DFT results

When the point defect Nb_Ti in Ti3Ir2Sn3 (No. 189) (1 in 9) is calculated with r2SCAN, the unit-cell edge length a is 7.449 angstrom, the c is 2.976 angstrom, the average bond length at the dopant site (12 nearest neighbors) is 2.914 angstrom and the atomic volume change ΔΩ/Ω0 is 0.486 %.

When CaPb2Te3 (No. 164) is calculated with HSE06, the unit-cell edge length a is 4.581 angstrom, the c is 11.26 angstrom, the calculated density is 6.791 g/cm^3, the mean NN distance is 3.231 angstrom and the shortest nearest-neighbor distance is 3.208 angstrom.

When Pb2Sn2Se3Te (Amm2) is calculated with r²SCAN+rVV10, the unit-cell edge length a is 8.774 angstrom, the unit-cell edge length b is 4.325 angstrom, the c is 12.07 angstrom, the calculated density is 7.367 g/cm^3, the mean NN distance is 2.816 angstrom and the mean separation ⟨d⟩ between lead and its 5 closest neighbors is 3.070 angstrom.

When the point defect Ag_Sc in discandium carbide (No. 164) (1 in 18) is calculated with r2SCAN, the unit-cell edge length a is 3.316 angstrom, the c is 5.607 angstrom, the average bond length at the dopant site (3 nearest neighbors) is 2.434 angstrom and the atomic volume change ΔΩ/Ω0 is -1.335 %.

We ran r2SCAN on Sb substituting for Si in CaAlSi (I41md) (1 in 10) and found that its unit-cell edge length a is 4.263 angstrom, its c is 14.78 angstrom, its average bond length at the dopant site (3 nearest neighbors) is 2.645 angstrom and its atomic volume change ΔΩ/Ω0 is 1.753 %.

We ran r2SCAN on PtSn4 (No. 125) and found that its unit-cell edge length a is 6.510 angstrom, its c is 5.670 angstrom, its calculated density is 9.257 g/cm^3, its mean NN distance is 2.814 angstrom and its shortest nearest-neighbor distance is 2.814 angstrom.

When As substituting for Te (site 2 of 4) in HgZn5Te6 (R3) (1 in 12) is calculated with PBEsol, the unit-cell edge length a is 7.409 angstrom, the c is 21.35 angstrom, the average bond length at the dopant site (4 nearest neighbors) is 2.406 angstrom and the atomic volume change ΔΩ/Ω0 is -2.399 %.

We ran r2SCAN on the point defect As_Se in Cu2CdSnS2Se2 (No. 42) (1 in 8) and found that its unit-cell edge length a is 8.009 angstrom, its unit-cell edge length b is 8.089 angstrom, its c is 11.25 angstrom, its average bond length at the dopant site (4 nearest neighbors) is 2.460 angstrom and its atomic volume change ΔΩ/Ω0 is -0.136 %.

When the point defect Zn_Ag in wurtz-stannite Ag2CdSiS4 (1 in 8) is calculated with r2SCAN, the unit-cell edge length a is 7.846 angstrom, the unit-cell edge length b is 6.912 angstrom, the c is 6.576 angstrom, the average bond length at the dopant site (4 nearest neighbors) is 2.385 angstrom and the atomic volume change ΔΩ/Ω0 is 0.200 %.

We ran r2SCAN on the point defect Pd_Zn in chalcopyrite zinc silicon phosphide (1 in 8) and found that its unit-cell edge length a is 5.366 angstrom, its c is 10.50 angstrom, its average bond length at the dopant site (4 nearest neighbors) is 2.352 angstrom and its atomic volume change ΔΩ/Ω0 is -0.164 %.

When In2MnTeO8 (Cmmm) is calculated with r2SCAN, the unit-cell edge length a is 6.568 angstrom, the unit-cell edge length b is 6.905 angstrom, the c is 6.194 angstrom, the calculated density is 6.386 g/cm^3, the mean NN distance is 1.936 angstrom and the shortest nearest-neighbor distance is 1.845 angstrom.

When chromium diphosphide (No. 12) is calculated with r2SCAN, the unit-cell edge length a is 8.131 angstrom, the unit-cell edge length b is 3.008 angstrom, the c is 7.055 angstrom, the calculated density is 5.037 g/cm^3, the mean NN distance is 2.299 angstrom and the β (conventional cell) is 119.5 °. Experimentally, CrP2 (C2/m) has a = 8.213, b = 3.034, c = 7.098 Å (on the paper's own axes).

We ran r2SCAN on the point defect O_N in ScZrN2 (No. 166) (1 in 14) and found that its unit-cell edge length a is 3.208 angstrom, its c is 15.75 angstrom, its average bond length at the dopant site (6 nearest neighbors) is 2.320 angstrom and its atomic volume change ΔΩ/Ω0 is -0.115 %.

When Ge6Si5C (Pmm2) is calculated with r2SCAN, the unit-cell edge length a is 3.789 angstrom, the unit-cell edge length b is 3.797 angstrom and the c is 16.18 angstrom.

We ran PBEsol on a (001) film of BaNiSi (about 8 Å thick (on the ordered crystal's own axes)) and found that its unit-cell edge length a is 7.513 angstrom, its unit-cell edge length b is 9.972 angstrom, its mean NN distance is 2.531 angstrom and its thickness excluding van der Waals radii is 6.273 angstrom.

When S substituting for Cl in Cs2CdSnCl6 (Fm-3m) (1 in 18) is calculated with r2SCAN, the unit-cell edge length a is 10.75 angstrom, the average bond length at the dopant site (2 nearest neighbors) is 2.487 angstrom and the atomic volume change ΔΩ/Ω0 is -2.189 %.